Calculated properties

Ti3Cu4 (space group I4/mmm), +1% biaxial strain in the (001) plane; hybrid DFT (HSE06); average DOS within approximately ±0.2 eV of the Fermi level: 0.307 states/eV per atom; spin polarization near the Fermi level: -5.32 %; highest spin moment of any atom: 0.559 μB; elastic strain energy: 1.967 meV atom⁻¹; mean in-plane stress (negative in compression): 2.061 GPa [experimental value: unstrained Ti3Cu4 (I4/mmm): ordered moment 0.17 μB (single crystal, for Ti, 5 K, single-crystal neutron diffraction)]
SrRhSb (space group P6$_{3}$/mmc, #194); DFT (r2SCAN); average DOS within approximately ±0.2 eV of the Fermi level: 0.870 states/eV per atom; polarization-averaged intraband plasma energy: 4.670 eV; in-plane Drude plasma frequency: 5.491 eV; free-carrier plasma energy in the c direction: 2.264 eV; directionally averaged resistivity–mean free path product: 13.27 10⁻¹⁶ Ω m²; basal-plane ρλ: 10.17 10⁻¹⁶ Ω m²
Zr$_{2}$Ni$_{2}$Sn (space group Cmmm, #65); AM05; average DOS within approximately ±0.2 eV of the Fermi level: 0.637 states/eV per atom
SrPtZn$_{2}$Si (space group I4mm, #107); DFT (r2SCAN); average DOS within approximately ±0.2 eV of the Fermi level: 0.312 states/eV per atom; polarization-averaged intraband plasma energy: 4.905 eV; in-plane Drude plasma frequency: 4.341 eV; free-carrier plasma energy in the c direction: 5.872 eV; directionally averaged resistivity–mean free path product: 17.26 10⁻¹⁶ Ω m²; basal-plane ρλ: 20.43 10⁻¹⁶ Ω m²
Ti$_{3}$Pt$_{2}$Ga (space group P4/mmm, #123); DFT (r2SCAN); average DOS within approximately ±0.2 eV of the Fermi level: 0.958 states/eV per atom
AuCd$_{2}$GaO$_{4}$ (space group I$\bar{4}$2m, #121); optB86b-vdW; average DOS within approximately ±0.2 eV of the Fermi level: 0.331 states/eV per atom
MoGeAs (space group P3212); optB88-vdW; average DOS within approximately ±0.2 eV of the Fermi level: 0.715 states/eV per atom
Mo$_{2}$RhAg (space group Pmmm, #47), with the lattice vectors of Mo$_{2}$RhNi; DFT (r2SCAN); average DOS within approximately ±0.2 eV of the Fermi level: 0.699 states/eV per atom; avg. Fermi velocity v$_{F}$: 4.423 10⁵ m/s
bct Sn (space group I4/mmm); rSCAN; average DOS within approximately ±0.2 eV of the Fermi level: 0.524 states/eV per atom; avg. Fermi velocity v$_{F}$: 15.52 10⁵ m/s
CSi$_{7}$ (space group R3, #146); GFN1-xTB (tight binding); average DOS within approximately ±0.2 eV of the Fermi level: 0.150 states/eV per atom
vanadium (V) (space group Fm$\bar{3}$m, #225); GAM; average DOS within approximately ±0.2 eV of the Fermi level: 1.760 states/eV per atom; avg. Fermi velocity v$_{F}$: 3.181 10⁵ m/s; total energy with respect to the body-centered cubic phase: 229.3 meV atom⁻¹
Zn$_{2}$SbTe (space group Amm2, #38); OFR2; average DOS within approximately ±0.2 eV of the Fermi level: 0.312 states/eV per atom; avg. Fermi velocity v$_{F}$: 8.449 10⁵ m/s
TaNi$_{2}$Al (space group P4/mmm, #123); DFT-PBEsol; average DOS within approximately ±0.2 eV of the Fermi level: 0.694 states/eV per atom; isotropic shear modulus μ (Hill approximation): 82.55 GPa; modulus of elasticity (Hill average): 217.7 GPa; elastic stiffness c11: 259.7 GPa; elastic stiffness c12: 171.9 GPa; elastic stiffness c13: 163.9 GPa
Al$_{2}$ScZn (space group F$\bar{4}$3m, #216); MS2; average DOS within approximately ±0.2 eV of the Fermi level: 0.666 states/eV per atom
TiAl3-type VPt$_{3}$, biaxially strained by +3% in the (100) plane; DFT (LDA); average DOS within approximately ±0.2 eV of the Fermi level: 0.995 states/eV per atom; avg. Fermi velocity v$_{F}$: 3.030 10⁵ m/s; spin polarization near the Fermi level: 18.32 %; highest spin moment of any atom: 0.426 μB [experimental value: unstrained VPt3 (phase not stated): ordered moment 1 μB (for V, 1.7 K, atomically ordered)]
Zr$_{2}$TiTe$_{6}$ (space group P$\bar{3}$m1, #164); HSE06+D3(BJ); average DOS within approximately ±0.2 eV of the Fermi level: 0.263 states/eV per atom
Ta$_{2}$PtTi$_{3}$ (space group R$\bar{3}$m, #166); r2SCAN+SOC; average DOS within approximately ±0.2 eV of the Fermi level: 0.567 states/eV per atom
Ti4C2SiSn (space group P-6m2); hybrid DFT (HSE06); average DOS within approximately ±0.2 eV of the Fermi level: 0.312 states/eV per atom
ZrRu$_{2}$Si$_{2}$ (space group I4/mmm, #139), with the lattice vectors of ZrNi$_{2}$Si$_{2}$; LAK; average DOS within approximately ±0.2 eV of the Fermi level: 0.596 states/eV per atom
ZrTi$_{2}$C (space group Cmmm, #65); DFT (r2SCAN); average DOS within approximately ±0.2 eV of the Fermi level: 0.777 states/eV per atom; avg. Fermi velocity v$_{F}$: 3.017 10⁵ m/s; polarization-averaged intraband plasma energy: 3.881 eV; directionally averaged resistivity–mean free path product: 11.98 10⁻¹⁶ Ω m²
ZrCuAg (space group I4mm); DFT-PBEsol; average DOS within approximately ±0.2 eV of the Fermi level: 0.529 states/eV per atom; avg. Fermi velocity v$_{F}$: 2.738 10⁵ m/s; isotropic shear modulus μ (Hill approximation): 25.98 GPa; modulus of elasticity (Hill average): 73.24 GPa; elastic stiffness c11: 140.4 GPa; elastic stiffness c12: 139.5 GPa
RuNi$_{4}$Al$_{5}$ (space group P4/mmm, #123); WC; average DOS within approximately ±0.2 eV of the Fermi level: 0.459 states/eV per atom
ReAgF$_{6}$ (space group R$\bar{3}$, #148); OFR2; average DOS within approximately ±0.2 eV of the Fermi level: 0.879 states/eV per atom; spin polarization near the Fermi level: 100 %; highest spin moment of any atom: 1.661 μB
Hf2WAl3 (space group R-3m), +3% uniaxial strain along [0001], other dimensions held; SG4; average DOS within approximately ±0.2 eV of the Fermi level: 0.650 states/eV per atom; elastic strain energy: 12.56 meV atom⁻¹; uniaxial tensile stress (negative in compression): 7.719 GPa
Sr2LuWO6 (space group C2/m), +6.75% shear strain between [100] and [010]; DFT (r2SCAN); average DOS within approximately ±0.2 eV of the Fermi level: 0.362 states/eV per atom; elastic strain energy: 10.50 meV atom⁻¹; shear stress τ: 4.144 GPa
ruthenium(III) oxide (Ru$_{2}$O$_{3}$) (space group C2/c, #15); hybrid DFT (HSE06); average DOS within approximately ±0.2 eV of the Fermi level: 0.269 states/eV per atom
SrBaBr$_{2}$ (space group R$\bar{3}$m, #166), with the lattice vectors of SrCaBr$_{2}$; DFT (LDA); average DOS within approximately ±0.2 eV of the Fermi level: 0.643 states/eV per atom; avg. Fermi velocity v$_{F}$: 4.321 10⁵ m/s
TiCr$_{5}$ (space group C2/m, #12), biaxially strained by -1.6% in the (010) plane; hybrid DFT (HSE06); average DOS within approximately ±0.2 eV of the Fermi level: 0.458 states/eV per atom; elastic strain energy: 6.164 meV atom⁻¹; mean in-plane stress (negative in compression): -5.773 GPa
YZr$_{2}$Al$_{6}$ (space group P6/mmm, #191); HISS; average DOS within approximately ±0.2 eV of the Fermi level: 0.267 states/eV per atom
PbGeTe$_{4}$ (space group I422, #97), biaxially strained by -0.5% in the (001) plane; LDA+SOC; average DOS within approximately ±0.2 eV of the Fermi level: 0.225 states/eV per atom
W3V (space group Fm-3m); r2SCAN+SOC; average DOS within approximately ±0.2 eV of the Fermi level: 0.383 states/eV per atom; avg. Fermi velocity v$_{F}$: 7.033 10⁵ m/s
Ga$_{3}$NPAs (space group P3m1, #156), P = 5 GPa; HLE17; average DOS within approximately ±0.2 eV of the Fermi level: 0.074 states/eV per atom